Calculated properties

Compound; Space group; System; measured; Theory; Result
4H-germanium; -; starting from the P63/mmc structure; Ge (Fd-3m): volume 22.64 Å³/atom (298 K, diffraction); Tersoff (force field); average volume per atom 22.6 A^3/atom
indium monoselenide; I4/mcm; fixed InTe cell; -; r²SCAN; "⟨d_NN⟩ 2.894 Å; average nearest-neighbor distance at the 2-coordinate Se site 2.657 Å"
Rh3La4; I-43d; (110) in-plane biaxial strain of +1.5%; -; LAK; density of states within about 0.4 eV of the Fermi energy 0.545 states/eV per atom
Ti2S3Se; P3m1; -; -; PBE+D3(BJ); average volume per atom 19.2 A^3/atom
HfSi3C2Ge2; P3m1; on the lattice of PbSi3C2Ge2; -; GGA-PBE; density of states within about 0.2 eV of the Fermi energy 0.353 states/eV per atom
ZnCd2MgTe4; P3m1; -; -; rSCAN; calculated band gap 1.52 eV
normal spinel cobalt gallate; -; uniaxial strain ε = +2% along [110]; -; GGA-PBE; conduction-band effective mass 0.33 m_e
thenardite (sodium sulphate); Fddd; -; -; PBE+D3(BJ); calculated E_g^dir 5.545 eV
CdNaHBr2; Pmmm; at 5 GPa; -; vdW-DF; average volume per atom 21.1 A^3/atom
P2MoO8; Pnnm; -; -; PET-OMat-S (machine-learned potential); average volume per atom 13.9 A^3/atom
Ni3Sn4; C2/m; -1% uniaxial strain along [010]; unstrained Ni3Sn4 (C2/m): volume 17.86 Å³/atom (diffraction); PET-MAD-S 1.6 (machine-learned potential); average volume per atom 17.6 A^3/atom
Sc3YLa2O9; P4/mmm; -; -; MACE-MPA-0 (machine-learned potential); formation energy per atom -3.40 eV/atom
Ga6TaNb; C2/m; -; -; PET-MAD-S 1.6 (machine-learned potential); lowest q = 0 optical phonon frequency ν_opt (minus sign if imaginary) 93.60 cm-1
Zn3MgO4; P3m1; (0001) in-plane biaxial strain of -0.5%; Mg0.25Zn0.75O (alloy, wurtzite, P63mc): band gap 3.8 eV (film, 300 K, optical absorption); HSE06@PBE; calculated band gap 3.00 eV
Mo2Re2S7Se; P3m1; -; -; PBE+D3(BJ); "cell parameter a 3.145 Å; length of lattice vector c 24.20 Å; calculated density 6.950 g/cm³; ⟨d_NN⟩ 2.406 Å"
Ga2InSb3; P3m1; -; -; GGA-PBE; lowest q = 0 optical phonon frequency ν_opt (minus sign if imaginary) 33.93 cm-1